DFT results

Crystal	Symmetry	System	Functional	Remark	Result	measured
RuBr3	P63/mcm	Te substituting for Br, 1 in 18	optB88-vdW	-	density of states within about 0.4 eV of the Fermi energy 0.617 states/eV per atom	-
TaNbC	P3m1	(11-20) surface, 4.7 Å film	PBEsol	-	average nearest-neighbour interatomic distance 2.092 Å; distance between the top and bottom atomic planes of the slab 2.969 Å; shortest interatomic distance 2.063 Å	-
ordered Hf0.25Zr0.75N	Imm2	-	PBEsol	-	compression modulus 268 GPa	-
N2 O1 Sc1 Ta1	Cmmm	-	r²SCAN+rVV10	doubtful	directionally averaged hole effective mass (harmonic mean) 0.658 mₑ	-
Bi1 Li1 Mg1	F-43m	-	r2SCAN	-	formation energy -0.32 eV per atom	-
Sn3S2Se4	Cm	sheet, 2 layers	SevenNet-0+D3(BJ) (machine-learned potential)	-	cleavage energy Ecl 0.33 J/m^2	-
magnesia	-	(001)-oriented film, ≈10 Å thick, Mg → Cu substitution at the outermost Mg sites	HSE06	doubtful: this k-mesh is coarse for a metal	work function φ 5.94 eV	-
H1 In1 O2(100) slab	Pmn21	thickness t = 6.5 Å	LDA	-	distance between the top and bottom atomic planes of the slab 5.222 Å	-
Al1 In1 N4 Sc1 Y1	Cm	-	HSEsol	-	calculated minimum vertical band gap 2.963 eV	-
ZrTiCS	R3m	(11-20) surface, 8.4 Å film	vdW-DF-cx	doubtful: it includes the strain energy of another functional's geometry	γ_surf 2.46 J/m^2	-
Co2 Si2 Zr1	I4/mmm	-	WC	-	calculated VBM–CBM gap 0.00 eV	-
bismuth oxyselenide(100) slab	I4/mmm	thickness t = 3.9 Å	PW91	-	CBM depth below vacuum 3.41 eV	-
elemental silicon-I	-	-	WC	-	atomic volume 20.4 Å3/atom	volume 20.02 Å³/atom (300 K, diffraction)
Co1 Pt1 Si2	P21	-	PBEsol	-	formation energy -0.53 eV per atom	-
ordered InSb0.5As0.5	P-4m2	substitutional Zn impurity at the In site, 25% Zn-doped	LAK	-	calculated electronic gap between occupied and empty levels 0.000 eV	-
Pb2ZrTiO6	I4/m	-	PBE	-	directionally averaged hole effective mass (harmonic mean) 0.710 mₑ; highest Gamma-point phonon wavenumber of the calculated cell 760.6 cm⁻¹	-
Ga4 Ti2 Y1	I4/mmm	neutral Ga-site vacancy, supercell size: 28 atoms, reference: pure elements	LDA	-	E_form 2.35 eV	-
NiSi2P3	Imm2	(100) surface, 10.5 Å film	PBEsol	-	calculated VBM–CBM gap 0.00 eV	-
Cr1 Ge1 Te2	Pnnm	-	vdW-DF-cx	-	density of states within about 0.2 eV of the Fermi energy 0.266 states/eV per atom; spin polarization ratio near the Fermi energy 97.66 %; largest local magnetic moment (spin contribution) 3.781 Bohr magnetons	-
Ge2 N4 Si1	I-42d	-	PBEsol	doubtful: it includes the strain energy of another functional's geometry	formation energy -0.55 eV per atom	-
ordered Ba0.5Ca0.5LiZn	Amm2	-	WC	-	density of states within about 0.4 eV of the Fermi energy 0.699 states/eV per atom	-
Ag2 Cu1 Rh1	Cmmm	-	PBEsol	-	atomic volume 14.6 Å3/atom	-
ordered Ge1.5Si1.5N4	Imm2	substitutional Al impurity at the Si site (6-fold site), on 1 of 6 sublattice sites	PBEsol	-	lattice parameter along the a axis 5.663 Å; b-axis lattice constant 5.677 Å; cell parameter along the c axis 8.019 Å; mean dopant-site bond length (CN = 6) 1.984 Å; ΔV_atom/V_atom 1.116 %	-
sodium tantalum oxide	R-3	-	PBEsol	-	atomic volume 12.9 Å3/atom	NaTaO3 (Pnma): volume 12.54 Å³/atom (diffraction)
WMoSe4	P-6m2	neutral Se-on-W antisite, 24-atom cell, from the pure elements	MACE-MPA-0+D3(BJ) (machine-learned potential)	-	E_form 3.61 eV	-
C1 Hf2 O1	R-3m	neutral Hf-site vacancy, 28-site supercell	PBEsol	-	mean outward displacement of first-shell atoms from the defect site 0.108 Å; maximum displacement of a host atom from its unrelaxed position 0.157 Å	-
AlInN2	Cm	-	PBEsol	-	average distance d_avg from In to the 4 nearest atoms 2.157 Å	-
F3 Ge1 Tl1	P21/m	nanosheet, 2-layer slab	LDA	-	IP 6.12 eV	-
zinc germanium dinitride(11-20) slab	R3m	thickness t = 4.8 Å	PBE	-	γ_surf 1.26 J/m^2	-
Co3 Ga1 Hf1 Ta1	P-6m2	-	MACE-MPA-0 (machine-learned potential)	-	atomic volume 13.6 Å3/atom	-
GeBi2Te4	R-3m	Ga substituting for Ge, 1 in 4	MACE-MPA-0 (machine-learned potential)	doubtful: it includes the strain energy of another functional's geometry	substitutional energy -0.26 eV	-
rock-salt YbS	Fm-3m	(001) surface, 17.0 Å film	SCAN	4f levels left out	IP 5.25 eV	-